Computed values

According to PBE0, ScTaO$_4$ (#65) (biaxial ε$_∥$ = -3.6%, (001) plane) has a computed band gap of 4.92 eV. At the HSE06 level, Ga2AlAs3 (P3m1) (+2.4% biaxial strain in the (0001) plane) shows a computed band gap of 1.09 eV. At the HSE06 level, a 2D slab of CrBr$_3$ shows a computed band gap of 3.05 eV. At the PBE level, Te (#221) (biaxial ε$_∥$ = -1%, (001) plane) shows a computed band gap of 0.00 eV. Experimentally, unstrained Te (P3221) has a band gap of 0.33 eV. At the HSE06@PBE level, CsPbI$_2$Br (#123) (at p = 1 GPa) shows a computed band gap of 1.40 eV. At the HSE06@PBE level, rock-salt SrO (#225) shows a computed band gap of 5.03 eV. In experiments on it, the band gap is 5.7 eV. At the HSE06@PBE level, InGaPAs (#156) (uniaxial [0001] strain of -1%) shows a computed band gap of 0.78 eV. At the HSE06@PBE level, RbNaCO3 (P3m1) (-1.5% uniaxial strain along [0001]) shows a computed band gap of 4.77 eV. At the HSE06 level, Mg2PH (P-6m2) (at 6 GPa) shows a computed band gap of 1.93 eV. At the rev-vdW-DF2 level, Sn4SSeTe2 (Pm) (on the lattice of Pb4SSeTe2) shows a computed band gap of 0.47 eV. According to PBE, Na$_2$AgCuO$_4$ (#38) has a computed band gap of 0.30 eV. At the r2SCAN level, CdCl2-type NiI$_2$ (#166) (remark: not the ground state) shows a computed band gap of 0.90 eV. As measured, it has an optical gap of 1.25 eV (charge-transfer gap). At the PBEsol level, bcc Ta (at p = 4.5 GPa) shows a computed band gap of 0.00 eV. As measured, Ta (Im-3m) at ambient pressure has a band gap of 0 eV (a metal, no gap). At the PBE0@PBE level, ordered Ge$_{0.75}$Si$_{0.25}$O$_2$ (#71) (uniaxial [100] strain of -2.4%) shows a computed band gap of 4.80 eV. At the PBEsol level, LaScO$_3$ (#167) (at p = 6 GPa) shows a computed band gap of 4.01 eV. When LaScO3 (Pnma) at ambient pressure is measured, the band gap is 6.0 eV (onset of optical conductivity). According to mBJ, GeTiO$_3$ (#38) (at p = 16 GPa) has a computed band gap of 2.11 eV. At the PBEsol level, Mg$_3$Sn$_2$O$_7$ (#36) shows a computed band gap of 2.43 eV. According to PBE, Hf$_3$GeO$_8$ (#115) has a computed band gap of 1.23 eV. At the PBE+U level, VAlO$_3$ (#148) shows a computed band gap of 1.92 eV. At the HSE06 level, SnSi3O8 (Immm) shows a computed band gap of 5.36 eV. According to WC, TaCrC$_2$ (#123) (keeping the TaMoC$_2$ lattice) has a computed band gap of 0.00 eV. At the HSE06 level, Cd$_2$OS (#156) (biaxial ε$_∥$ = +3.6%, (0001) plane) shows a computed band gap of 0.87 eV. According to r2SCAN, cubic AlLaO3 (Pm-3m) (+2% uniaxial strain along [110]) has a computed band gap of 3.79 eV. Measurements on unstrained AlLaO3 (perovskite, R-3c) find a band gap of 5.6 eV. At the r2SCAN level, TiHfCN (#123) (biaxial ε$_∥$ = -0.8%, (100) plane) shows a computed band gap of 0.00 eV. According to r²SCAN+rVV10, GaS (#187) (keeping the GaSe lattice) has a computed band gap of 1.21 eV. Measurements on unstrained GaS (β) find a band gap of 2.5 eV (indirect). At the HSE06@PBE level, Mg$_2$Zn$_2$Se$_3$Te (#8) shows a computed band gap of 2.24 eV. According to LDA, perovskite MgGeO$_3$ (biaxially strained by +1% in the (001) plane, cell otherwise fixed) has a computed band gap of 2.89 eV. Measurements on unstrained MgGeO3 (Pbca) find an optical gap of 5.68 eV (polycrystal, 295 K, diffuse reflectance). At the HSE06 level, SrHg2As2 (P-3m1) shows a computed band gap of 0.00 eV. At the r2SCAN level, V$_5$SnN$_6$ (#12) shows a computed band gap of 0.00 eV. According to PBEsol, TiO$_2$ (#227) (keeping the GeO$_2$ lattice) has a computed band gap of 3.76 eV. When unstrained TiO2 (phase not stated) is measured, the band gap is 3.2 eV. According to PBE, Ca$_3$Ru$_2$O$_7$ (#139) has a computed band gap of 0.00 eV. At the PBE level, InAlAsSb (#156) shows a computed band gap of 0.00 eV.